DFT results

GGA-PBEsol gives CaTl2SnSe4 (space group I-42m) an elastic stiffness constant C44 of -1.11 GPa.
HISS gives tetragonal Ta₄Au (space group I4/m) a calculated E_gap of 0.00 eV.
HSE gives Al4NPAs2 (space group Pm) a calculated direct band gap of 0.415 eV and a harmonic average of the effective mass of holes over crystal directions of 0.394 m_0.
r²SCAN gives Hf6Mo3Tl2In (space group Cmmm) an enthalpy of formation of -0.17 eV per atom.
HSE predicts that monoclinic Ba₂Sc₂O₅ (space group C2/m) has a calculated E_gap of 5.23 eV.
vdW-DF-C09 predicts that Ca3SeC3 (space group Cmmm) (+0.5% uniaxial strain along [010]) has a cell volume per atom of 20.6 A^3/atom.
HSE06+BSE gives tetragonal Ga₂S₂Te (space group I4₁md) a binding energy of the lowest zero-momentum exciton of 0.369 eV and a BSE refractive index at 589 nm of 2.756.
r²SCAN predicts that orthorhombic Pb₂CdS₃ (space group Immm) (biaxial ε∥ = +1.5%, (001) plane) has a maximum first-shell bond length around cadmium of 2.992 Å and a relative change in the (001) interplanar spacing of -1.136 %.
HSE predicts that trigonal ZrCr₂SiC₄ (space group P3m1) (remark: without LO-TO splitting) has a highest phonon wavenumber at q = 0 (without LO–TO splitting) of 740 cm-1.
r²SCAN gives rhombohedral BaCa₂SeO₆ (space group R3̄) (biaxial ε∥ = -2%, (0001) plane) (remark: without LO-TO splitting) a highest phonon wavenumber at q = 0 (without LO–TO splitting) of 718 cm-1.
r²SCAN gives tetragonal GdVO₄ (space group I4₁/amd) a cell volume per atom of 13.7 A^3/atom. In experiments on GdVO4 (I41/amd), the volume is 13.63 Å³/atom (diffraction).
r²SCAN gives RbAg2RhF6 (space group R-3) (-0.8% biaxial strain in the (11-20) plane) a minimum optical phonon frequency ω_min at the Γ point (imaginary modes negative) of 61.16 cm-1, a mean electronic dielectric constant ε∞ of 2.840 and a polarization-averaged long-wavelength refractive index of 1.685.